Computed values

* MnFeNi (P3m1), -2.25% uniaxial deformation along [0001]: GGA-PBEsol volume per atom 10.0 Å^3/atom
* InAlO3 (R3), ε_biax = +2.25% in the (0001) plane: LDA volume per atom 10.9 Å^3/atom
* Au4InBi (R3): GGA-PBEsol volume per atom 20.1 Å^3/atom
* BaPbZr2O6 (Pmm2), ε_biax = -1.5% in the (010) plane: PET-OMat-S+D3(BJ) (machine-learned potential) volume per atom 14.5 Å^3/atom
* InBP2 (P3m1): PET-OMat-S (machine-learned potential) volume per atom 18.1 Å^3/atom
* Fe2Co3Pd3 (P-4m2): RPBE volume per atom 13.3 Å^3/atom
* 15R-silicon carbide, ε_biax = +1% in the (0001) plane: PET-OMat-S (machine-learned potential) volume per atom 10.7 Å^3/atom [measured: unstrained SiC (P3m1): volume = 10.34 Å³/atom (diffraction)]
* TiCrN2 (P-3m1), at 15 GPa: GGA-PBEsol (remark: doubtful) volume per atom 8.3 Å^3/atom
* Ag3Sb (Pmmn), ε_biax = +1% in the (010) plane: CHGNet 0.3.0 (machine-learned potential) volume per atom 20.0 Å^3/atom [measured: unstrained Ag3Sb (Pmmn): volume = 19.03 Å³/atom (diffraction)]
* cubic titanium disulfide, ε_biax = +2.25% in the (001) plane: PET-OMAD-S+D3(BJ) (machine-learned potential) volume per atom 17.7 Å^3/atom [measured: unstrained TiS2 (C2/m): volume = 39.12 Å³/atom (diffraction)]
* BaMgTi2O6 (Pmm2): GGA-PBE volume per atom 14.1 Å^3/atom
* Zr3Mo3Bi2 (R32), -2% biaxial strain in the (0001) plane: PET-MAD-S 1.6 (machine-learned potential) volume per atom 19.1 Å^3/atom
* ZrWMo2S8 (Pmm2), +1% uniaxial deformation along [100]: GFN1-xTB (tight binding) (remark: doubtful: it relaxed to a cell whose proportions differ from the given one's by over 8%) volume per atom 18.5 Å^3/atom
* MoNbN2 (P-6m2): GGA-PBEsol volume per atom 10.2 Å^3/atom
* SnZnS2 (Pm): LDA volume per atom 23.2 Å^3/atom
* NaCl-type gallium nitride: AM05 volume per atom 9.4 Å^3/atom [measured: GaN (P63mc): volume = 11.52 Å³/atom (diffraction)]